Simulation summary

At the r2SCAN+D3(BJ)-ATM level, MgZn$_2$S$_2$Se in P3m1 shows a computed E$_{gap}$ of 2.42 eV.
At the r2SCAN meta-GGA level, Zn$_5$S$_3$Te$_2$ in I$\bar{4}$m2 (remark: doubtful: it includes the strain energy of another functional's geometry) shows a ΔE$_f$ of -0.76 eV/atom.
According to DFT (PBEsol), Ni$_2$AlAs in Pmc2$_1$ (+1% biaxial strain parallel to (100)) has a unit cell dimension a of 3.522 Å, a unit cell dimension b of 5.624 Å, a lattice parameter c of 5.304 Å, a calculated density of 6.932 g cm⁻³, a mean nearest-neighbour (NN) spacing of 2.341 Å and a shortest Al–neighbor distance in the first coordination shell of 2.376 Å.
According to optB88-vdW, LaB2 in P6/mmm has an average volume per atom of 13.8 Å³ per atom.
At the CHGNet 0.3.0 (machine-learned potential) level, TiCuAl4 in Amm2 shows an average volume per atom of 15.1 Å³ per atom.
According to DFT (PBE), MgAl$_2$SiO$_6$ in P$\bar{6}$m2 (at a pressure of 3 GPa) has a unit cell dimension a of 3.112 Å, a lattice parameter c of 11.47 Å, a calculated density of 3.491 g cm⁻³ and a mean nearest-neighbour (NN) spacing of 1.796 Å.
At the DFT (PBEsol) level, MnFeNi$_6$ in P4/mmm shows a mean density of states in a window of roughly ±0.2 eV centred on E$_F$ of 0.763 states/eV per atom, a spin polarisation of the electronic states near the Fermi level of -32.88 % and a largest single-site spin moment (m$_{max}$) of 3.206 μ_B.
At the MACE-MPA-0 (machine-learned potential) level, Nb2WCN2 in P3m1 shows an average volume per atom of 10.7 Å³ per atom.
According to DFT-LDA, YAl$_5$N$_6$ in P3m1 (+1.5% biaxial strain parallel to (11$\bar{2}$0)) has a CBM effective mass of 1.07 mₑ.
According to r2SCAN meta-GGA, Sr2ZrPbO6 in P4/mmm (remark: doubtful) has a hole effective mass (harmonic mean over directions) of 0.673 mₑ.
At the PBE+D3 level, CsRbBi$_2$F$_8$ in P2/m shows a computed E$_{gap}$ of 4.67 eV.
According to PBE+rVV10L, B2 MnNi in Pm-3m (-1.2% biaxial strain in the (110) plane) (remark: not the ground state) has a mean density of states in a window of roughly ±0.4 eV centred on E$_F$ of 0.848 states/eV per atom and a largest single-site spin moment (m$_{max}$) of 3.366 μ_B.
At the MACE-MPA-0 (machine-learned potential) level, PbMo$_5$Ge$_6$ in P3m1 shows a C$_{11}$ of 57.91 GPa, a C$_{12}$ of 57.21 GPa, a C$_{13}$ of 63.00 GPa, a C$_{33}$ of 131.8 GPa and a C$_{44}$ of -48.52 GPa.
According to DFT (PBE), a free-standing 2D crystal of ScSnSbTe$_4$ (remark: doubtful) has an ionization energy of 4.48 eV.
At the DFT-LDA level, bcc Fe in Im-3m shows a total magnetic moment per atom of 2.06 μB/atom. In the lab, it shows a saturation moment per atom of 2.219 μB (0 K).
At the rVV10 level, Pt4S3Se4Te in Pm (remark: doubtful: the gap is so narrow that the bands may be crossed or inverted) shows a computed E$_{gap}$ of 0.08 eV.
According to LAK, BaSrIrO4 in I4mm has a mean density of states in a window of roughly ±0.2 eV centred on E$_F$ of 0.297 states/eV per atom and a spin polarisation of the electronic states near the Fermi level of -85.78 %.
At the DFT-LDA level, cubic SrF$_2$ (+2% biaxial strain parallel to (110)) shows an average volume per atom of 15.5 Å³ per atom. Measurements on unstrained SrF2 (Fm-3m) find a volume of 15.54 Å³/atom (diffraction).
At the DFT-LDA level, Mg6S5Se in P3m1 shows a calculated density of 2.378 g cm⁻³, a mean nearest-neighbour (NN) spacing of 2.430 Å, a unit cell dimension a of 3.995 Å, a lattice parameter c of 19.45 Å and an average of the 4 shortest interatomic distances from the Mg site of 2.442 Å.
At the HSE03 level, MgCd$_2$Se$_3$ in P2$_1$ shows a computed minimum direct band gap of 2.001 eV.
According to PET-OMat-S+D3(BJ) (machine-learned potential), MgZn$_7$O$_8$ in Cm (+1% [100] uniaxial strain) has an average volume per atom of 12.1 Å³ per atom.
According to r2SCAN meta-GGA, In$_4$P$_2$AsSb in P$\bar{4}$2m has an average volume per atom of 28.6 Å³ per atom.
At the r2SCAN meta-GGA level, Ga$_4$In$_2$N$_3$Sb$_3$ in Cm shows a computed E$_{gap}$ of 0.00 eV.
At the DFT (PBE) level, K$_2$ClBr in R$\bar{3}$m shows a lowest zone-center optical phonon frequency (negative if imaginary) of 78.82 1/cm.